DFT results

Calculations on ε-FeSi (P213) (-3% uniaxial strain along [001]) with PBE (remark: without LO-TO splitting) yield a top zone-centre optical mode of 484 cm⁻¹. As measured, unstrained FeSi (cubic B20, P213) has a highest zone-centre phonon of 454 cm⁻¹ (single crystal, 4 K, far-infrared reflectivity). With PBEsol, we obtain for zinc-blende HgSe (F-43m) (remark: without LO-TO splitting) a top zone-centre optical mode of 125 cm⁻¹. In the lab, it shows a highest zone-centre phonon of 133 cm⁻¹ (90 K, Raman scattering). Calculations on cubic ordered Al0.75In0.25N (P-43m) with PBE (remark: without LO-TO splitting) yield a top zone-centre optical mode of 664 cm⁻¹. With PBE, we obtain for L10-ordered MnGa (at 9 GPa) (remark: without LO-TO splitting) a top zone-centre optical mode of 290 cm⁻¹. Calculations on trigonal Al4Te2SeS (P3m1) (+3% biaxial strain in the (0001) plane) with PBE+D3(BJ) (remark: without LO-TO splitting) yield a top zone-centre optical mode of 440 cm⁻¹. Calculations on half-Heusler MnAuSb (on the lattice of MnPtSb) with MACE-MPA-0 (machine-learned potential) (remark: without LO-TO splitting) yield a top zone-centre optical mode of 148 cm⁻¹. With r²SCAN, we obtain for PbSnSSe (Pmm2) (+4.5% shear strain between [010] and [100]) (remark: without LO-TO splitting) a top zone-centre optical mode of 177 cm⁻¹. With PBEsol, we obtain for rhombohedral LaAlH6 (R-3m) (-0.5% biaxial strain in the (0001) plane) (remark: without LO-TO splitting) a top zone-centre optical mode of 1633 cm⁻¹. Calculations on rhombohedral ZnSnO3 (R32) (started as R32) with rigid-ion Morse (force field) (remark: without LO-TO splitting) yield a top zone-centre optical mode of 771 cm⁻¹. Calculations on stannite Cu2ZnSnSe4 (at 8 GPa) with WC (remark: without LO-TO splitting) yield a top zone-centre optical mode of 279 cm⁻¹. In experiments on Cu2ZnSnSe4 (I-4) at ambient pressure, the highest zone-centre phonon is 236 cm⁻¹ (powder, Raman). With PET-OMAD-S+D3(BJ) (machine-learned potential), we obtain for trigonal ordered Cd0.5Zn0.5S (P3m1) (remark: without LO-TO splitting) a top zone-centre optical mode of 337 cm⁻¹. Calculations on rock-salt TiC (Fm-3m) with AM05 (remark: without LO-TO splitting) yield a top zone-centre optical mode of 544 cm⁻¹. Calculations on trigonal ordered Si0.5Ge0.5 (P3m1) (+3.6% uniaxial strain along [11-20], other dimensions held) with PBEsol (remark: without LO-TO splitting) yield a top zone-centre optical mode of 461 cm⁻¹. When Si0.5Ge0.5 (diamond-type random alloy, Fd-3m) is measured, the highest zone-centre phonon is 490 cm⁻¹ (film, 300 K, Raman scattering). Calculations on Sn3Ge3N8 (R3) with PET-OMat-S (machine-learned potential) (remark: without LO-TO splitting) yield a top zone-centre optical mode of 780 cm⁻¹. With WC, we obtain for a sheet of GaTe (remark: without LO-TO splitting) a top zone-centre optical mode of 289 cm⁻¹. Calculations on InGa2As3 (P3m1) with PET-OMAD-S+D3(BJ) (machine-learned potential) (remark: without LO-TO splitting) yield a top zone-centre optical mode of 259 cm⁻¹. With SevenNet-0 (machine-learned potential), we obtain for tetragonal InGaScN3 (I4mm) (remark: without LO-TO splitting) a top zone-centre optical mode of 548 cm⁻¹. With GFN1-xTB (tight binding), we obtain for orthorhombic AlB3P4 (Imm2) (remark: doubtful: it relaxed to a cell whose proportions differ from the given one's by over 8%; without LO-TO splitting) a top zone-centre optical mode of 970 cm⁻¹. Calculations on NiAl2 (I4/mmm) (+1% biaxial strain in the (001) plane) with PBEsol (remark: without LO-TO splitting) yield a top zone-centre optical mode of 455 cm⁻¹. Calculations on a sheet of AlSb with PBEsol (remark: without LO-TO splitting) yield a top zone-centre optical mode of 314 cm⁻¹. With PET-OMat-S (machine-learned potential), we obtain for orthorhombic InGaAlSb3 (Imm2) (+1% biaxial strain in the (100) plane) (remark: without LO-TO splitting) a top zone-centre optical mode of 302 cm⁻¹. With PET-OMat-S (machine-learned potential), we obtain for In6Al2N7P (Cm) (remark: without LO-TO splitting) a top zone-centre optical mode of 704 cm⁻¹. With LDA, we obtain for Ga2TeSe (P-6m2) (at 4 GPa) (remark: without LO-TO splitting) a top zone-centre optical mode of 321 cm⁻¹. Calculations on rhombohedral Sn2ZrTiO6 (R3m) with PBE (remark: without LO-TO splitting) yield a top zone-centre optical mode of 758 cm⁻¹.